Computed values

At the r2SCAN+rVV10 level, AsBrGa (P3̄m1) shows a mean electron mass within the layers of 0.11 mₑ.
According to the Bethe-Salpeter equation (on r2SCAN's bands), BeF₄LiNa (Pnma) (gap: G0W0) has a binding energy of the lowest singlet exciton by the Bethe-Salpeter equation of 2.136 eV, a height of the first bright exciton above the lowest singlet of 139 meV, a separation of the lowest singlet from the first that isn't dark of 139 meV, a total oscillator strength of the first bright exciton of 1.14 per nm³, a best-polarised oscillator strength of the first bright exciton of 3.4 per nm³ and a height of the lowest singlet exciton above the lowest triplet of 211.1 meV.
At the r2SCAN+rVV10 level, KAlP2O7 (P21/c) shows a formation energy of -2.76 eV/atom.
According to a fit to the RPA's screening (on r2SCAN's bands), Ca2GaSeBr5 (P3m1) has an inverse range of the screening of 1.18 Å⁻¹.
According to HSE06, AgBaHTe (P3m1) has a formation energy of -0.92 eV/atom.
According to r2SCAN+rVV10, BaSn2OF4 (I4/mmm) has a net magnetic moment of 0.00 μB/atom.
According to LDA, Li₃PS₄ (I4̄2m) has a depth of absorption at 30.4 nm by TDDFT of 422.8 nm, a depth of absorption at 58.4 nm by TDDFT of 23.0 nm, a reflectance at 30.4 nm by TDDFT of 0.15 %, a reflectance at 58.4 nm by TDDFT of 7.1 % and a depth of absorption at 30.4 nm over that at 58.4 nm of 18.4.
According to time-dependent LDA, LiCl (P63/mmc) has a main peak of electron energy loss by TDDFT of 19.9 eV.
According to phonons alone in r2SCAN, at 300 K, OsRhAl2 (Fm-3m) has a mean free path of electrons at 300 K in r2SCAN of 42.3 nm.
At the r²SCAN level, N₅ScSiTh₂ (Imma) shows a volume of 13.4 Å³/atom.
At the r2SCAN+rVV10 level, CrPS (Pmn2₁) shows a hole mass in the heaviest direction of 0.94 mₑ, a holes' distance to the next band at their edge of 0.49 eV, an electrons' least distance to the next band, among the states near their edge of 0.00 eV and a holes' least distance to the next band, among the states near their edge of 0.29 eV.
At the r²SCAN level, As₂CaCu₂Mg (Pnnm) shows a density of 5.13 g/cm³, a cohesive energy of 3.52 eV/atom and a states at Fermi level of 0.032 per eV per atom.
According to LDA, C14 Au₂K has a volume of 21.2 Å³/atom. Experimentally, it has a volume of 22.34 Å³/atom (diffraction).
At the r²SCAN level, H₂KPd (P4/mmm) shows a formation energy of -0.27 eV/atom.
According to r2SCAN+rVV10, Ag₂AsS₄Tm (P1) has a volume of 20.6 Å³/atom.
At the r2SCAN+rVV10 level, CuLiO₂ (C2/m) shows a density of 4.66 g/cm³, an energy above competing phases of 30 meV/atom and a cohesive energy of 4.15 eV/atom.
At the r2SCAN+rVV10 level, CsInO₂ (R3̄m) shows a volume of 16.7 Å³/atom.
At the PBEsol, for the best-conducting or the mean polarisation level, HgNa₂Sr₂ (I4/mmm) (wavelength: 633, thickness: 10) shows an energy of the lowest plasmon for the best-conducting or the mean polarisation of 6.70 eV.
At the r2SCAN+rVV10 level, BrCaTe₂ (P3̄m1) shows a formation energy of -1.22 eV/atom.
At the r²SCAN level, MgZr2N3 (I4/mmm) shows a volume of 11.6 Å³/atom.
According to r2SCAN+D4, Cl₆GaNS₂ (Imm2) has a volume of 30.7 Å³/atom.
According to r2SCAN's bands with HSE06's correction to the gap (with spin-orbit coupling), perovskite KO₃Ta (temperature: 300, carriers: electrons, doping: 19) has a calculated band gap with spin-orbit coupling of 3.44 eV. In the lab, it shows a band gap of 3.5 eV (powder, diffuse reflectance).
According to HSE06, ThTa2O7 (C2/m) has a calculated band gap of 4.27 eV.
At the r2SCAN+rVV10 level, In5Sb (C2/m) shows a formation energy of -0.02 eV/atom.